First-principles data

| compound | symmetry | case | measured | method | remark | result |
|---|---|---|---|---|---|---|
| cobalt (303̄4) | P6₃/mmc, No. 194 | unreconstructed stepped surface, (101̄1) terraces with closely spaced top two planes, PBEsol minimum-energy edge termination with 7-fold coordinated Co as its least coordinated atom | Co (hcp, P63/mmc): work function 4.92 eV (He I UPS) | RPBE on rescaled PBEsol geometries | not checked against measurements | workfunction 4.5 eV |
| amorphous Ga₂O₃ (a-Ga₂O₃) | - | O atom (bonded to 3 Ga; 2.57 Å from the defect) at interstitial H (charge +1; as a hydroxyl; nearest metals Ga at 2.5 Å, Ga at 2.5 Å, Ga at 2.6 Å, Ga at 2.8 Å and Ga at 2.8 Å) | - | HSE06 on r2SCAN geometries | such values missed their lab check; a learned potential made the glass | ¹⁷O quadrupole coupling C_Q (eQV_zz/h) 6.16 MHz |
| gaseous BHMeCl | - | name: chloro(methyl)borane | - | G0W0@ωB97X-D3(BJ)//ωB97X-D3(BJ) | not checked against measurements | vertical ionization energy from occupied level 8 (counted from the HOMO, degenerate levels as one) 23.2 eV; vertical ionization energy from occupied level 9 (counted from the HOMO, degenerate levels as one) 25.7 eV |
| inverse spinel zinc orthostannate | P4₁22, No. 91 | substitutional Mg on the Zn site, site 4a, first coordination shell 6 × O, average site–O distance 2.13 Å | - | r2SCAN with HSE06 band edges | - | only stable charge state q 0.00 e |